Crystal & Space group & Functional & Result & lab value \\
\hline
Cr4ZnGaN2 & P-6m2 & DFT (r2SCAN) & Ga 4p orbital occupancy per atom 2.3; DOS-weighted average of E − EF over occupied Ga 4p states -4.04 eV; N 2p orbital occupancy per atom 4.2; DOS-weighted average of E − EF over occupied N 2p states -5.80 eV & - \\
Ba2Pd4Ga3Sn & No. 115 & DFT (r2SCAN) & average Bader charge of Ba 1.27 e; average Bader charge of Pd -0.82 e; average Bader charge of Ga 0.19 e; average Bader charge of Sn 0.19 e & - \\
NbVCo2 & P4/mmm & DFT (r2SCAN) & Nb 4d orbital occupancy per atom 4.4; DOS-weighted average of E − EF over occupied Nb 4d states -2.61 eV; V 3d orbital occupancy per atom 3.9; DOS-weighted average of E − EF over occupied V 3d states -2.00 eV; Co 3d orbital occupancy per atom 7.7; DOS-weighted average of E − EF over occupied Co 3d states -2.71 eV & - \\
C26H38N6Ni & No. 12 & hybrid DFT (HSE06) & theoretical band-gap energy 5.16 eV & - \\
Hf2ZrPd3 & No. 123 & DFT (r2SCAN) & absorptive part of the interband relative permittivity at 0.5 eV 84; absorptive part of the interband relative permittivity at 0.75 eV 64; absorptive part of the interband relative permittivity at 1 eV 35; absorptive part of the interband relative permittivity at 1.25 eV 23; absorptive part of the interband relative permittivity at 1.5 eV 15; absorptive part of the interband relative permittivity at 2 eV 11 & - \\
Lu2HfIr3 & P4/mmm & DFT (r2SCAN) & absorptive part of the interband relative permittivity at 0.5 eV 69; absorptive part of the interband relative permittivity at 0.75 eV 35; absorptive part of the interband relative permittivity at 1 eV 32; absorptive part of the interband relative permittivity at 1.25 eV 31; absorptive part of the interband relative permittivity at 1.5 eV 25; absorptive part of the interband relative permittivity at 2 eV 13 & - \\
MnMoSe4 & P-6m2 & r2SCAN+rVV10 & theoretical minimum vertical gap between the valence and conduction bands 0.61 eV & - \\
MoPd4Pt3 & No. 59 & DFT (r2SCAN) & average Bader charge of Mo 1.27 e; average Bader charge of Pd -0.06 e; average Bader charge of Pt -0.34 e & - \\
Co2Al2Ge & P-3m1 & DFT (r2SCAN) & Ge 4p orbital occupancy per atom 2.9; DOS-weighted average of E − EF over occupied Ge 4p states -4.43 eV & - \\
C18H16N2O4 & No. 2 & r2SCAN+rVV10 & V/N 9.1 A^3/atom & volume = 9.92 Å³/atom (293 K, diffraction) \\
Ba3La3YTe8 & No. 166 & r2SCAN+rVV10 & electric field gradient (EFG) Vzz at barium nuclei -3.19 ×10²¹ V/m²; EFG asymmetry parameter η at the Ba site 0.06; Ba quadrupolar coupling magnitude 18.2 MHz; highest nuclear quadrupole resonance frequency of barium 9.10 MHz; electric field gradient (EFG) Vzz at lanthanum nuclei -1.32 ×10²¹ V/m²; EFG asymmetry parameter η at the La site 0.45 & - \\
LaCoGe2 & No. 65 & DFT (r2SCAN) & Co quadrupolar coupling magnitude 46.6 MHz; highest nuclear quadrupole resonance frequency of cobalt 9.89 MHz & - \\